compound; space group; system; method; remark; highest optical phonon frequency at Γ [1/cm]; observed
MgLu2GeO6; R3; with the lattice vectors of MgIn2GeO6; PBEsol; without LO-TO splitting; 667; -
FeCuC5N6O; I4mm; +2.4% biaxial strain in the (001) plane, other dimensions held; SevenNet-l3i5+D3(BJ) (machine-learned potential); without LO-TO splitting; 2266; -
NbRh2Al3; P4/mmm; biaxially strained by +2% in the (001) plane; r2SCAN; without LO-TO splitting; 390; -
TiCo2Al3; P4/mmm; -; PET-OMat-S (machine-learned potential); without LO-TO splitting; 373; -
HfAuZn2; F-43m; -; MACE-MPA-0 (machine-learned potential); without LO-TO splitting; 157; -
SrGa4O7; C2/c; [001] axis strained uniaxially by +0.8%; r2SCAN; without LO-TO splitting; 828; -
Sc2ZnSnO6; R3; [0001] axis strained uniaxially by -2%; PBEsol; without LO-TO splitting; 636; -
MgY2O4; Imma; -; PBEsol; without LO-TO splitting; 649; -
N; C2221; at 1 GPa; optB88-vdW; without LO-TO splitting; 2430; N2 (Pa-3) at ambient pressure: highest zone-centre phonon 2328 cm⁻¹ (Raman)
Ba2FeAuN; P4/mmm; -; SevenNet-0 (machine-learned potential); without LO-TO splitting; 651; -
L12 Pt3Ag; Pm-3m; [001] axis strained uniaxially by -1.6%; PET-OMat-S (machine-learned potential); without LO-TO splitting; 190; -
Sr2Sc2O5; C2/m; -; HISS; without LO-TO splitting; 629; -
W4V2CN; P-3m1; -; MACE-MPA-0 (machine-learned potential); without LO-TO splitting; 515; -
CdLaLuSiO6; R3; -; r2SCAN+D4; without LO-TO splitting; 736; -
CdMn2TiO6; R3; -; MACE-MPA-0 (machine-learned potential); without LO-TO splitting; 606; -
Ga5AlP4As2; P3m1; [11-20] axis strained uniaxially by -1%; GFN1-xTB (tight binding); without LO-TO splitting; 385; -
Cu2ZrP2; P-3m1; -; HSE06; without LO-TO splitting; 345; -
A15 vanadium-gallium; -; (001) plane strained biaxially by +3%, remaining dimensions unchanged; HSE06; without LO-TO splitting; 245; -
Cs2AlBr5; P4/mmm; -; PBEsol; without LO-TO splitting; 312; -
Hf4ZrS9Te; P3m1; -; HSE06+D3(BJ); without LO-TO splitting; 367; -
ScRuNiGa; F-43m; -; PBEsol; without LO-TO splitting; 267; -
GaSnSb; P-3m1; uniaxial ε_[1-100] = +3%, ε_⊥ = 0; PBEsol; without LO-TO splitting; 232; -
PtAl6Si2; P-62m; -; MACE-MPA-0 (machine-learned potential); without LO-TO splitting; 337; -
D022 VAl3; I4/mmm; +1.6% uniaxial strain along [100]; HSE06; without LO-TO splitting; 392; -